DFT results

Q: What does HSE06 hybrid DFT give for ScGaCo2 (I4/mmm, tetragonal)?
A: The near-Fermi-level density of states (DOS, window half-width ≈ 0.4 eV) is 0.172 states/eV per atom.

Task: estimate the DFT-LDA result for MgVGe (P4/nmm, tetragonal) (at 2 GPa).
Answer: near-Fermi-level density of states (DOS, window half-width ≈ 0.2 eV) 0.502 states/eV per atom

Task: estimate the DFT-LDA result for Cu2Ge (Fm-3m, cubic).
Answer: volume 14 Å3/atom

Task: estimate the vdW-DF-cx result for ZrSb2O6F2 (P-3m1).
Answer: lowest q = 0 optical phonon frequency ν_opt (minus sign if imaginary) -43.66 cm^-1

Q: What does optB88-vdW give for Cd3ZnSe4 (R3m)?
A: The volume is 28 Å3/atom.

Task: estimate the r²SCANh result for CaInFeF6 (P312, trigonal).
Answer: max. atomic spin moment ms 4.230 μ_B

Task: estimate the r2SCAN meta-GGA result for Cd3ZnSeTe3 (Pmm2, orthorhombic) (remark: without LO-TO splitting).
Answer: ω_max(Γ) 182 cm^-1

Task: estimate the r²SCAN+D4 result for Cs2AgAs (Cmcm) (+4.5% biaxial strain in the (001) plane).
Answer: static relative permittivity 12

Task: estimate the GGA-PBEsol result for TaNiSi (P-62m, hexagonal).
Answer: near-Fermi-level density of states (DOS, window half-width ≈ 0.2 eV) 0.748 states/eV per atom, Voigt–Reuss–Hill shear modulus 121.5 GPa, E_VRH 309.7 GPa, c11 370.3 GPa, c12 145.0 GPa and c13 171.9 GPa

Task: estimate the SCAN result for Pd2Au2Zn (I4/mmm, tetragonal).
Answer: calculated bandgap 0.0 eV

Q: What does r²SCAN+D3(BJ)-ATM give for NaBiTi2O6 (P4mm)?
A: The volume is 12 Å3/atom.

Q: What does mBEEF give for 1T-HfSe2 (P-3m1) (+2.4% shear strain between [1-100] and [11-20])?
A: The calculated direct gap Eg,dir is 1.612 eV.
Experiment gives unstrained HfSe2 (1T, P-3m1) a smallest direct gap of 2.02 eV (reflectivity).

Q: What does GGA-PBEsol give for SrBi2O6 (P-31m, trigonal)?
A: The lowest q = 0 optical phonon frequency ν_opt (minus sign if imaginary) is 81.66 cm^-1, the average lattice thermal conductivity at 300 K is 5.096 W/mK, the basal-plane (⊥ c) lattice thermal conductivity at T = 300 K is 6.078 W/mK, the c-axis phonon thermal conductivity κph at T = 300 K is 3.131 W/mK and the mean κ_lat of the monoisotopic crystal at T = 300 K is 5.103 W/mK.

Task: estimate the GGA-PBEsol result for NaSr2InBr6 (R3, rhombohedral).
Answer: volume 35 Å3/atom

Q: What does DFT-LDA give for MoGe (P4/nmm, tetragonal) (remark: doubtful: the smearing may have much effect on the result; without LO-TO splitting)?
A: The ω_max(Γ) is 253 cm^-1.

Q: What does GGA-PBEsol give for CaSb2SnO6 (R3)?
A: The Voigt–Reuss–Hill shear modulus is 25.96 GPa, the E_VRH is 63.14 GPa, the c11 is 114.3 GPa, the c12 is 58.35 GPa and the c13 is 4.16 GPa.

Q: What does r2SCAN meta-GGA give for CuInSn (P63mc)?
A: The electrical resistivity at 300 K is 13 μΩ·cm.

Task: estimate the MS2 result for Ga2Al2BAs5 (R3m).
Answer: calculated bandgap 0.6 eV

Task: estimate the DFT-LDA result for Sn2Ge2STe3 (R3m, rhombohedral) (+3% biaxial strain in the (0001) plane).
Answer: strain energy 12.98 meV atom⁻¹ and mean in-plane stress σ∥ (positive = tensile) 2.548 GPa

Task: estimate the GGA-PBEsol result for Ni2GeS4 (I-42m, tetragonal).
Answer: calculated bandgap 0.0 eV

Q: What does evGW@r²SCAN give for Ge2BiSbSe5 (Cm, monoclinic) (+1% uniaxial strain along [100])?
A: The calculated bandgap is 0.4 eV.

Q: What does optPBE-vdW give for cubic perovskite SrSiO3?
A: The volume is 10 Å3/atom.
Measurements on SrSiO3 (C2/c) find a volume of 14.92 Å³/atom (293 K, diffraction).

Task: estimate the r2SCAN meta-GGA result for SrAgCuGe2 (I-4m2, tetragonal).
Answer: near-Fermi-level density of states (DOS, window half-width ≈ 0.2 eV) 0.306 states/eV per atom, intraband plasma frequency ωp (isotropic average) 5.586 eV, basal-plane Drude plasma energy ħω_p 5.054 eV, Drude ħω_p (c-axis component) 6.522 eV, direction-averaged resistivity scaling figure of merit (ρ0λ) 14.20 10⁻¹⁶ Ω m² and bulk resistivity × MFP, basal plane 16.81 10⁻¹⁶ Ω m²

Task: estimate the PET-OMat-S (machine-learned potential) result for YCu3Al2 (P6/mmm, hexagonal).
Answer: formation energy -0.4 eV/atom

Q: What does GGA-PBEsol give for KNbS3 (R-3, rhombohedral) (remark: doubtful)?
A: The static relative permittivity is 14.

Task: estimate the r2SCAN meta-GGA result for CuAl3As2S2 (P-4m2).
Answer: lowest q = 0 optical phonon frequency ν_opt (minus sign if imaginary) 73.15 cm^-1, average high-frequency dielectric constant 7.072 and long-wavelength refractive index n∞ averaged over polarisation directions 2.659

Q: What does PET-MAD-S 1.6 (machine-learned potential) give for AgCuAl2 (Cmme)?
A: The Voigt–Reuss–Hill shear modulus is 31.86 GPa, the E_VRH is 86.37 GPa, the isotropic Poisson ratio (VRH) is 0.355, the polycrystalline P-wave velocity is 4.749 km/s, the isotropic aggregate VS is 2.249 km/s and the Debye characteristic temperature from elastic data is 306.5 K.

Task: estimate the r2SCAN meta-GGA result for PdAuZn (Cm, monoclinic).
Answer: shortest Zn–neighbor distance in the first coordination shell 2.625 Å and distance from Zn to its farthest first-shell neighbor 2.959 Å

Task: estimate the sX-LDA result for zinc-blende CdTe (+2.25% shear strain between [110] and [001]).
Answer: calculated direct gap Eg,dir 1.118 eV
Experimentally, unstrained CdTe (F-43m) has a band gap of 1.44 eV (298 K).

Q: What does PET-MAD-S 1.6 (machine-learned potential) give for ScCu4Cd (F-43m, cubic) (-2.4% biaxial strain in the (110) plane)?
A: The volume is 14 Å3/atom.

Q: What does optB86b-vdW give for Au4SnIn (Cmmm) (remark: doubtful: it includes the strain energy of another functional's geometry)?
A: The formation energy is -0.1 eV/atom.

Q: What does HSE06 hybrid DFT give for In3Ga2N4As (R3m, rhombohedral)?
A: The volume is 16 Å3/atom.